First-principles data

Ga2BP3 (P3m1) was studied in LDA (VWN), where its electron effective mass m* equals 0.38 m0. Within SCAN, AlGaScN3 (I4mm, No. 107) is found to have a computed direct band gap of 1.240 eV. TlK2CsCl4 (P2/m, No. 10) (under biaxial strain of +1.6% in the (001) plane) was studied in r²SCAN+SOC, where its elastic strain energy equals 1.076 meV atom⁻¹ and its average in-plane stress (tensile positive) equals 0.309 GPa. zinc blende SiC (under biaxial strain of +1.5% in the (111) plane) was studied in GGA-PBEsol, where its atomic volume equals 11 Å^3/atom. Experiment gives unstrained SiC (F-43m) a volume of 10.35 Å³/atom (diffraction).